First-principles data

As measured, ZrC (Fm-3m) has a volume of 12.98 Å³/atom (298 K, diffraction). At the r2SCAN meta-GGA level, rock-salt ZrC (space group Fm-3m) shows a volume of 13.1 Å³ per atom. According to r2SCAN meta-GGA, ZrScCu$_{4}$Ag$_{6}$ (space group No. 25) (superlattice with 1/1 periodicity) has a volume of 16.2 Å³ per atom. According to r2SCAN meta-GGA, Y8ON (space group C2) (1 + 1 superlattice) has a volume of 29.5 Å³ per atom. At the PET-OMat-S (machine-learned potential) level, Mo$_{4}$IrRhCo$_{2}$ (space group No. 129) (superlattice with 2/2 periodicity) shows a volume of 13.9 Å³ per atom. At the DFT (PBEsol) level, ordered InBr$_{0.5}$Cl$_{0.5}$ (space group No. 59) (superlattice with 4/4 periodicity) shows a volume of 32.6 Å³ per atom. When AuB2 (P6/mmm) is measured, the volume is 10.02 Å³/atom (diffraction). At the PET-OMat-S (machine-learned potential) level, AuB$_{2}$ (space group No. 191) shows a volume of 10.9 Å³ per atom. At the LDA+U level, Cs$_{2}$MnCdBr$_{6}$ (space group No. 164) (superlattice with 1/1 periodicity) shows a volume of 30.5 Å³ per atom. At the PET-MAD-S 1.6 (machine-learned potential) level, ordered FrZn$_{0.5}$Cd$_{0.5}$As (space group No. 187) (superlattice with 1/1 periodicity) shows a volume of 34.4 Å³ per atom. As measured, ScTe (P63/mmc) has a volume of 24.71 Å³/atom (293 K, diffraction). According to DFT-LDA, ScTe (space group No. 194) has a volume of 23.8 Å³ per atom. According to DFT (PBEsol), Rb$_{2}$MnBr$_{2}$Cl$_{2}$ (space group No. 35) (superlattice with 2/2 periodicity) (remark: not the ground state) has a volume of 31.0 Å³ per atom. At the DFT (PBEsol) level, MgSnSe2 (space group P4/mmm) (3 + 3 superlattice) shows a volume of 23.7 Å³ per atom. According to r2SCAN meta-GGA, V$_{2}$GaC MAX phase has a volume of 11.8 Å³ per atom. According to DFT (PBEsol), TlRbLi2Se2 (space group P4mm) has a volume of 24.9 Å³ per atom. According to PET-OMat-S (machine-learned potential), MnCoPtAl (space group No. 216) has a volume of 13.3 Å³ per atom. According to EAM (force field), TaCoNiAl (space group No. 216) (superlattice with 1/1 periodicity) has a volume of 13.7 Å³ per atom. At the HSE06 hybrid DFT level, LaCuAuGe2 (space group I-4m2) shows a volume of 19.5 Å³ per atom.